1. spinel Cr$_2$ZnSe$_4$: r2SCAN+rVV10 E$_{form}$ -0.9 eV atom⁻¹
2. LaCuOTe [P4/nmm], on the r2SCAN structure: TASK calculated smallest direct gap 1.93 eV [experimental value: band gap = 2.31 eV (P4/nmm, 298 K, bulk)]
3. hcp Cd [No. 194]: AM05 volume 21 Å³ per atom [experimental value: volume = 21.59 Å³/atom (diffraction)]
4. cubic Sc$_2$O$_3$ [No. 206]: PBE0 isotropic modulus of rigidity 89.4 GPa, E$_{iso}$ 231 GPa, isotropic Poisson's ratio 0.291, elastic constant C$_{11}$ 293 GPa, elastic constant C$_{12}$ 129 GPa, elastic constant C$_{13}$ 129 GPa [experimental value: shear modulus = 90 GPa (cubic, 293 K), Young's modulus = 221 GPa, Poisson's ratio = 0.288 (polycrystal, 99.8% dense, ultrasonic pulse-echo)]
5. Ti$_2$Na$_2$As$_2$O [No. 139]: vdW-DF3-opt2 net magnetic moment μ 0.0 Bohr magnetons per atom
6. CrP$_4$ [No. 15]: PBE+U volume 16 Å³ per atom
7. orthorhombic NbAgO$_3$ [No. 57], on the r2SCAN structure: G0W0@r2SCAN calculated VBM–CBM gap 3.3 eV [experimental value: optical gap = 2.8 eV (roughly, at an unstated temperature, by optical absorption, on a polycrystal)]
8. NbGdBa$_2$O$_6$ double perovskite [No. 87]: B3LYP calculated smallest direct gap 4.89 eV